Simulation summary

Crystal & Symmetry & System & measured & Method & Remark & Cell volume per atom [Å^3/atom] \\
\hline
CsRb2CdF5 & Immm & - & - & PET-MAD-S 1.6 (machine-learned potential) & - & 20.8 \\
NaBaCdSb & P4/nmm & - & - & r²SCAN & - & 33.3 \\
ZrS & P4/nmm & +3% biaxial strain in the (110) plane & unstrained ZrS (P4/nmm): volume = 19.88 Å³/atom (diffraction) & PET-MAD-S 1.6 (machine-learned potential) & - & 19.6 \\
La12PdAuIn4 & P-62m & -2.25% biaxial strain in the (0001) plane & - & HSE & - & 31.9 \\
Pt6FeCr & P4/mmm, #123 & biaxially strained by -0.8% in the (110) plane & - & r²SCAN & - & 14.7 \\
In$_{4}$SnSe$_{8}$ & R3m & +1.5% uniaxial strain along [1-100] & - & PET-OMAD-S (machine-learned potential) & - & 26.8 \\
ordered MgS0.25Se0.25Te0.5 & No. 12 & - & - & GGA-PBEsol & - & 22.2 \\
stannite Cu$_{2}$HgSnS$_{4}$ & - & -1.5% uniaxial strain along [100] & - & PET-OMAD-S (machine-learned potential) & - & 20.8 \\
AuGaF5 & P4/n & - & - & HSE06+D3(BJ) & - & 15.1 \\
cubic LaInO$_{3}$ & - & - & LaInO3 (Pnma): volume = 13.97 Å³/atom (295 K, diffraction) & r²SCAN & - & 14.2 \\
Ca$_{7}$In$_{3}$O$_{2}$ & Cmmm & at 1 GPa & - & r²SCAN & - & 23.3 \\
K2YAsO4 & P2/m & - & - & GGA-PBEsol & - & 14.9 \\
Mg$_{2}$Co$_{2}$CuO$_{5}$ & Amm2 & - & - & GGA-PBEsol & doubtful: it relaxed to a cell whose proportions differ from the given one's by over 8% & 9.8 \\
GeSnSTe & P4/mmm & - & - & GGA-PBEsol & - & 25.5 \\
CaSc$_{2}$O$_{4}$ & Pnma & +3% uniaxial strain along [010] & unstrained CaSc2O4 (Pnma): volume = 12.20 Å³/atom (diffraction) & PET-OMAD-S (machine-learned potential) & - & 11.7 \\
V$_{8}$Au & I4/mmm & +2% uniaxial strain along [001] & - & MACE-MPA-0 (machine-learned potential) & - & 13.9 \\
C$_{6}$H$_{8}$I$_{4}$Hg$_{2}$N$_{2}$ & P-1 & - & - & HSE06+D3 & - & 18.8 \\
CdSc$_{2}$SnO$_{6}$ & R3 & +0.5% uniaxial strain along [0001] & - & PET-OMat-S (machine-learned potential) & - & 12.8 \\
GeSi$_{13}$ & Cm & at 0.5 GPa & - & GGA-PBEsol & - & 20.1 \\
CrPt$_{3}$ & I4/mmm & spins alternating (001) planes & CrPt3 (Pm-3m): volume = 14.52 Å³/atom (diffraction) & GGA-PBEsol & - & 14.4 \\
Y$_{2}$SnTe$_{4}$ & Cm & at 0.5 GPa & - & r²SCAN & - & 34.8 \\
TaCuSi & P63/mmc & - & - & OFR2 & - & 14.0 \\
YCo3B2 & P6/mmm & - & volume = 11.11 Å³/atom (diffraction) & r2SCAN+rVV10 & - & 10.6 \\
Ag$_{3}$In & I4/mmm & - & Ag3In (Pm-3m): volume = 17.79 Å³/atom (diffraction) & GGA-PBEsol & - & 17.7 \\
BaMgCo$_{5}$P$_{2}$ & P4/mmm & - & - & MACE-MPA-0 (machine-learned potential) & - & 15.5 \\
PbSiCSn & Pmm2 & - & - & GGA-PBEsol & - & 21.1 \\
MgLaNi2Sb2 & P-3m1 & - & - & r²SCAN & - & 20.2 \\
LuIrFeB2 & I-4m2 & - & - & r2SCAN+rVV10 & - & 12.3 \\
Co$_{3}$Ga$_{2}$Al$_{2}$ & R-3m & - & - & PET-OMat-S (machine-learned potential) & - & 13.1 \\
Cr$_{3}$Co$_{4}$Sn$_{2}$ & P-3m1 & - & - & HSE & not the ground state; doubtful & 14.6 \\
C8H28F10N4O2Ti2 & P21/c & - & volume = 8.26 Å³/atom (293 K, diffraction) & GGA-PBEsol & not the ground state & 8.5 \\
W2CoAl3 & R-3m & -1.5% biaxial strain in the (0001) plane & - & PET-OMAD-S (machine-learned potential) & - & 13.2 \\